Crystal & Symmetry & Theory & Remark & Formation energy [eV/atom] & observed \\
\hline
Co$_2$FeGe & P4/mmm, #123 & PBEsol & - & -0.15 & Co2FeGe (Fm-3m): formation enthalpy = -46.39 kJ/mol (powder, 298 K, high-temperature direct synthesis calorimetry) \\
MgScSi$_6$ & P4/mmm, #123 & PBEsol & - & -0.06 & - \\
AgAu$_2$Ta$_3$Zn$_6$ & Cmmm, #65 & PET-OMat-S (machine-learned potential) & - & -0.08 & - \\
Cl$_4$CuLi$_3$ & R3m, #160 & WC & doubtful: it includes the strain energy of another functional's geometry & -1.49 & - \\
Zr2RuSi2 & Immm & r2SCAN & - & -0.96 & - \\
AsCuNa$_2$O$_4$ & P1, #1 & MACE-MPA-0 (machine-learned potential) & doubtful & -1.48 & - \\
Al$_2$WZn & Pmm2, #25 & HSE06 & doubtful: it includes the strain energy of another functional's geometry & -0.01 & - \\
CuGeP$_3$Si & Cc, #9 & PBEsol & - & -0.17 & - \\